With r²SCAN, we obtain for Fe2Co2Al intermetallic (space group R-3m) a mean atomic volume of 11.6 Å³/atom.
Calculations on C2 Ca1 N2 S2 (space group C2/c) with HSE yield a theoretical direct band gap of 4.81 eV, a calculated density of 2.09 g/cm3 and an energy above the convex hull of competing phases of 257 meV/atom.
With r²SCAN, we obtain for Nb6PdGa intermetallic (space group Pm-3) a mean atomic volume of 17.3 Å³/atom.
Calculations on O6 Se2 Ti1 (space group P2_1/c) with r²SCAN yield a heat of formation of -1.63 eV per atom.
Calculations on α-quartz SiO2 (space group P3221) (no spin) with HSE yield a heat of formation of -2.92 eV per atom. When SiO2 (P3221) is measured, the formation enthalpy is -3.146 eV/atom (298.15 K, CODATA key value).
Calculations on K3NbSe4 (space group Pnma) with r2SCAN+rVV10 yield a mean atomic volume of 31.9 Å³/atom.
Calculations on CsNaS3 (space group Cmc21) with HSE yield a theoretical Eg of 2.55 eV.
Calculations on Pt3Cu2 intermetallic (space group I4/mmm) (non-spin-polarized) with r²SCAN yield a mean atomic volume of 13.8 Å³/atom.
With r2SCAN+U, we obtain for the (110) surface of double perovskite Ba2MnMoO6 (space group Fm-3m) an ionization potential (IP) of 4.71 eV.
Calculations on the potassium molybdenum chloride K3MoCl6 (space group P2_1/c) with r2SCAN+U+rVV10 yield a calculated density of 2.62 g/cm3 and an energy above the convex hull of competing phases of -41 meV/atom.
Calculations on Bi7 Os1 S48 Sb24 (space group P1) with r2SCAN+rVV10 yield a heat of formation of -0.30 eV per atom.
Calculations on Fe1 Ni2 O6 Sb1 (space group R3) with r²SCAN yield an incompressibility of 200 GPa.
With r2SCAN+U, we obtain for trigonal FePO4 a heat of formation of -2.18 eV per atom. Experimentally, it has a formation enthalpy of -1267 kJ/mol, or -2.189 eV/atom (α, 298 K).
Calculations on the (102) surface of Cu2BeGeTe4 (space group I-4) with HSE06, as a correction to r2SCAN (remark: from the mean of two faces 0.5 eV apart) yield a HSE06 depth of the valence band maximum below the vacuum level of 5.34 eV and an E_vac − EC (HSE06) of 4.54 eV.
With GW (G0W0 from r2SCAN), we obtain for the strontium erbium gold telluride SrErAuTe3 (space group Cmcm) (start: r²SCAN) (remark: 4f levels left out) a theoretical Eg of 1.65 eV.
Calculations on the scandium iridium carbide Sc3IrC4 (space group C2/m) with r²SCAN yield a particle elongation (Gibbs–Wulff construction) of 1.02, a flatness of the Wulff construction of 1.25, a relative area of the most exposed facet family in the Wulff construction of 44 %, a Wulff-averaged surface energy of 1.679 J/m^2, a formation energy at a particle size of 5 nm of -0.460 eV per atom and an ECS sphericity of 0.87.
With optB86b-vdW, we obtain for CaPb2O2Br2 (space group C2/m) a calculated density of 6.37 g/cm3 and an energy above the convex hull of competing phases of 2 meV/atom.
With r2SCAN+rVV10, we obtain for Cd3As2 (space group Ia-3) a shear modulus G of 20 GPa and an E-modulus of 55 GPa. In the lab, Cd3As2 (I41/acd) shows a Young's modulus of 49 GPa (polycrystal, ultrasonic wave velocities).
With r2SCAN+rVV10, we obtain for BaIrSi (space group P4/nmm) a calculated density of 7.18 g/cm3, an energy above the convex hull of competing phases of -30 meV/atom and a N(EF) of 0.43 per eV per atom.
With r²SCAN, we obtain for O1 Pr1 Sb1 Zn1 (space group P4/nmm) (remark: no self-trapped carrier was found) a self-trapping energy of the hole polaron of 0.00 eV.
Calculations on the calcium indium phosphide Ca3InP3 (space group Pnma) with r²SCAN yield a calculated density of 3.23 g/cm3, an energy above the convex hull of competing phases of -15 meV/atom and a cohesive energy of 3.86 eV per atom. Experimentally, it has a density of 3.25 g/cm³ (orthorhombic, X-ray density).
With HSE, we obtain for Ba2LaNbO6 (space group C2/m) a theoretical Eg of 4.58 eV.
Calculations on the (10-12) surface of Nb2Mn3Al (space group P63/mmc) with r²SCAN yield a surface energy per unit area of 2.44 J/m^2.
Calculations on LiCl (space group P63mc) with evGW0 from r2SCAN yield a smallest direct gap from eigenvalue self-consistent GW0 of 9.76 eV. Experimentally, LiCl (Fm-3m) has a band gap of 9.4 eV.